Computed values

The (110) facet of CsCl-type AgLi (4.4 Å thin film) was studied in DFT (r2SCAN), where its calculated bandgap equals 0.00 eV. Within BLYP, monoclinic lithium zirconate (remark: doubtful: it includes the strain energy of another functional's geometry) is found to have a formation energy per atom of -2.97 eV atom⁻¹. As measured, Li2ZrO3 (C2/c) has a formation enthalpy of -1757.3 kJ/mol, or -3.0355 eV/atom (298 K). Ti substituting for Y in YScAuGa (P-43m) (1 in 8) was studied in DFT (PBEsol), where its a-axis lattice constant equals 6.861 Å, its mean dopant-site bond length (CN = 8) equals 2.748 Å and its relative change in volume per atom equals -1.730 %. The (110) facet of white tin (tin) (8.2 Å thin film) was studied in DFT (PBE), where its electronic density of states near the Fermi level (within about 0.2 eV) equals 0.663 states/eV per atom. Within DFT (r2SCAN), a palladium atom occupying a platinum lattice site (PdPt) in PtMg2Li (R-3m, No. 166) (biaxial ε_∥ = +2% on (111), 25% Pd) is found to have an electronic density of states near the Fermi level (within about 0.4 eV) of 0.349 states/eV per atom. NbTaLiNaO6 (R3, No. 146) was studied in DFT (r2SCAN), where its calculated bandgap equals 3.75 eV. A neutral O vacancy (site 3 of 4) in Be5O4S (R3m) (40-atom cell, from the pure elements) was studied in WC (remark: doubtful: it includes the strain energy of another functional's geometry), where its ΔE_f equals 7.29 eV. A sheet of CdP2SnS6 (R-3) (2 layers) was studied in DFT (LDA), where its ionization energy equals 5.69 eV. Within DFT (LDA), the (11-20) facet of AlBAsSb (R3m, No. 160) (7.8 Å thin film) is found to have a calculated bandgap of 0.30 eV. Within DFT (PBE), the (10-11) surface of GaAlO3 (R-3) (8.1 Å film) is found to have a calculated lowest direct bandgap of 2.876 eV. Experimentally, GaAlO3 (alloy, R-3c) has a band gap of 6.45 eV (film, XPS energy-loss onset). Fe4CrTi3S8 (P-3m1, No. 164) was studied in DFT (LDA) (remark: doubtful: it includes the strain energy of another functional's geometry), where its formation energy per atom equals -0.91 eV atom⁻¹. KNa3 (Fm-3m) was studied in PW91, where its electronic density of states near the Fermi level (within about 0.4 eV) equals 0.536 states/eV per atom. Within DFT (r2SCAN), NbTaV2O8 (C222, No. 21) (remark: doubtful: it includes the strain energy of another functional's geometry) is found to have a formation energy per atom of -2.79 eV atom⁻¹. Within DFT (PBE), the (010) facet of SnGeN2 (Ima2, No. 46) (3.9 Å thin film) is found to have a conduction band minimum below the vacuum level of 4.04 eV. In3SbP2 (I-4m2, No. 119) was studied in DFT (r2SCAN), where its arithmetic mean of the Voigt and Reuss shear moduli equals 28.80 GPa, its aggregate Young's modulus Y (VRH) equals 74.17 GPa, its single-crystal elastic constant C11 equals 105.0 GPa, its single-crystal elastic constant C12 equals 25.97 GPa, its single-crystal elastic constant C13 equals 45.46 GPa and its single-crystal elastic constant C33 equals 80.99 GPa. Within DFT (PBE), the (110) facet of Ni2CoFe (Pmm2, No. 25) (6.1 Å thin film) is found to have a calculated bandgap of 0.00 eV. Within PBE+D3(BJ), a neutral vacancy on the selenium sublattice (VSe) (site 3 of 7) in W4Se7Te (Cm, No. 8) (24-atom simulation cell) is found to have an average displacement of first-nearest-neighbor atoms away from the defect site of -0.078 Å and a maximum host-atom displacement Δr_max of 0.118 Å. Within DFT (r2SCAN), the (0001) facet of low quartz (silica) (5.4 Å thin film) (remark: doubtful: it includes the strain energy of another functional's geometry) is found to have a γ_surf of 2.49 J/m². In the lab, SiO2 (quartz, P3121) shows a mean surface energy of 0.78 J/m² (powder). The (110) surface of TaNiSi (F-43m) (7.9 Å film) was studied in DFT (PBEsol), where its γ_surf equals 2.08 J/m². The (11-20) facet of ferroelectric lithium niobate (R3c, No. 161) (7.7 Å thin film) was studied in vdW-DF-cx (remark: doubtful: it includes the strain energy of another functional's geometry), where its γ_surf equals 1.42 J/m². PtPBr (P3m1) was studied in rev-vdW-DF2, where its electronic density of states near the Fermi level (within about 0.4 eV) equals 0.166 states/eV per atom. Within PET-OMAD-S+D3(BJ) (machine-learned potential), half-Heusler LiCdP (F-43m) is found to have a volume of 17.6 Å3/atom. Within RPBE, the (100) facet of SnWO4 (Cmmm, No. 65) (6.8 Å thin film) is found to have a work function Φ of 4.79 eV. The (11-20) surface of Cd2HgS2Te (P3m1) (6.4 Å film) was studied in PET-MAD-S 1.6 (machine-learned potential), where its γ_surf equals 0.30 J/m². Within SevenNet-l3i5 (machine-learned potential), a neutral S-on-Nb antisite in a sheet of NbS2 (36-atom cell, S-rich) is found to have a ΔE_f of 1.81 eV. Within DFT (PBE), C14 Laves phase Re2Zr is found to have an a-axis lattice constant of 5.295 Å, a lattice parameter c of 8.673 Å, a ρ_calc of 14.62 g cm⁻³, an average nearest-neighbor distance of 2.760 Å and a shortest interatomic distance of 2.573 Å. As measured, it has a = 5.27, c = 8.636 Å (polycrystal, powder XRD). Within DFT (PBEsol), ZnHgMgS3 (P3m1, No. 156) is found to have a volume of 22.3 Å3/atom. Within rev-vdW-DF2, a nanosheet of MoSeTe (Cm, No. 8) (2L) is found to have a cleaving energy of 0.39 J/m². A lead atom occupying an indium lattice site (PbIn) (next to 4 As) in In3PAs2 (I-4m2, No. 119) (biaxial ε_∥ = -1.5% on (001), 16.7% Pb) was studied in DFT (LDA), where its calculated energy gap between occupied and unoccupied states equals 0.000 eV. Within DFT (PBEsol), the (10-10) facet of wurtzite gallium nitride (5.5 Å thin film) is found to have a conduction band minimum below the vacuum level of 3.89 eV. In experiments on it, the electron affinity is 4.06 eV ((10-10) face, scanning tunnelling spectroscopy in vacuum). Within PET-MAD-S 1.6 (machine-learned potential), a neutral vacancy on the copper sublattice (VCu) (16-fold site) in C15b Cu5Zr (Zr-rich limit, 24-atom supercell) is found to have a ΔE_f of 1.61 eV. Sb substituting for Ge (site 3 of 5) in WGeSi (Cm) (20% Sb) was studied in DFT (PBE), where its electronic density of states near the Fermi level (within about 0.4 eV) equals 0.230 states/eV per atom.